Computed values

DFT-PBEsol predicts that TaNbC2 (P-6m2) (at 20 GPa) has a density of states within about 0.2 eV of the Fermi level of 0.412 states/eV per atom and a mean Fermi velocity of 6.327 10⁵ m/s. MACE-MPA-0 (machine-learned potential) gives TaVCN (R3m) a volume of 10.1 Å³/atom. HSE06@PBE predicts that a two-dimensional structure of MoW3S2Se6 (+2% biaxial strain in its plane) (remark: doubtful) has an ionization energy of 5.64 eV. DFT (LDA) predicts that Cs2RbYF6 (Fm-3m) has a lowest optical phonon at the zone centre (negative if imaginary) of -90.39 cm⁻¹, a mean electronic relative permittivity of 2.316, a long-wavelength refractive index (mean over directions) of 1.522 and a birefringence (extraordinary less ordinary index) of 0.000. rigid-ion Morse (force field) gives GeSi2O6 (C222) (+2.25% biaxial strain in the (001) plane) an energy relative to the unstrained cell of 6.014 meV/atom and a mean in-plane stress, positive in tension of 2.855 GPa. DFT-r2SCAN gives Zr5Se6Te4 (P3m1) (remark: doubtful: it includes the strain energy of another functional's geometry) an energy of formation of -1.36 eV/atom. DFT (LDA) predicts that CoNiSi4 (P4/mmm) (at 1.5 GPa) (remark: without LO-TO splitting) has a top optical phonon of 448 cm-1. DFT-PBEsol predicts that InBAlN3 (P2_1) (-2.4% uniaxial strain along [010]) has a longest distance from B to its first shell of neighbours of 1.621 Å and a mean transverse strain of 0.614 %. revPBE predicts that alpha-NaS (P-62m) has a theoretical smallest direct gap of 1.752 eV. DFT-PBEsol gives CsCl-type LuAu (+1% biaxial strain in the (001) plane) a volume of 21.1 Å³/atom. Measurements on unstrained LuAu (Pm-3m) find a volume of 21.35 Å³/atom (diffraction). SCAN gives Ba2HgGeO5 (Pmm2) a theoretical band gap of 0.00 eV. PET-OMat-S (machine-learned potential) predicts that In2Al2As3P (P1) has an energy relative to the Fmm2 order of 0.942 meV/atom. MACE-MPA-0 (machine-learned potential) predicts that Cu2InGaSe4 (Aem2) has an energy relative to the I-4 order of 31.65 meV/atom. PBEsol+D3 predicts that orthorhombic SiSe2 (-0.75% biaxial strain in the (001) plane) (remark: doubtful: it relaxed to a cell whose proportions differ from the given one's by over 8%; without LO-TO splitting) has a top optical phonon of 506 cm-1. When unstrained SiSe2 (bulk chain structure of edge-sharing tetrahedra, Ibam) is measured, the highest zone-centre phonon is 515 cm⁻¹ (Raman). DFT-PBE gives Pt2Al9 (P2_1/c) a theoretical band gap of 0.00 eV. vdW-DF-C09 predicts that PtAgCu2 (R-3m) (+1.6% uniaxial strain along [0001], other dimensions held) has a density of states within about 0.2 eV of the Fermi level of 0.369 states/eV per atom. PET-OMat-S (machine-learned potential) gives Co3Ni4Ge4 (P3m1) (-1% biaxial strain in the (11-20) plane) an energy relative to the unstrained cell of 1.822 meV/atom and a mean in-plane stress, positive in tension of -2.423 GPa. DFT-PBE predicts that Co3Ni2Pd (P-3m1) has a density of states within about 0.2 eV of the Fermi level of 1.169 states/eV per atom, a spin polarisation near the Fermi level of -71.27 % and a largest spin moment on one atom of 1.834 μB. SevenNet-l3i5 (machine-learned potential) predicts that Zr5AuSn3 (P6_3/mcm) has a shear modulus (Hill average) of 42.43 GPa, a Young's modulus (Hill average) of 112.1 GPa, an elastic constant C11 of 172.9 GPa, an elastic constant C12 of 79.27 GPa, an elastic constant C13 of 67.36 GPa and an elastic constant C33 of 164.7 GPa. DFT-PBEsol gives ZnHgSSe (R3m) (+1% uniaxial strain along [11-20]) a theoretical smallest direct gap of 0.146 eV. DFT-r2SCAN gives simple cubic Bi (Pm-3m) a density of states within about 0.2 eV of the Fermi level of 0.534 states/eV per atom and a mean Fermi velocity of 17.61 10⁵ m/s. DFT-PBE gives FeCo2CSn (P4/mmm) (+3.38% shear strain between [001] and [110]) a net moment of 0.48 μB/atom. DFT-r2SCAN predicts that In4O4SeS (P-6m2) (-1% biaxial strain in the (0001) plane) has a lattice constant a of 3.633 Å, a lattice constant c of 13.30 Å, a density of 6.929 g/cm³, a mean distance to the nearest neighbour of 2.305 Å, a shortest distance from In to its first shell of neighbours of 2.176 Å and a longest distance from In to its first shell of neighbours of 2.302 Å. PBEsol+D3(BJ) predicts that rock-salt LiF has a volume of 8.0 Å³/atom. Experimentally, it has a volume of 8.17 Å³/atom (diffraction).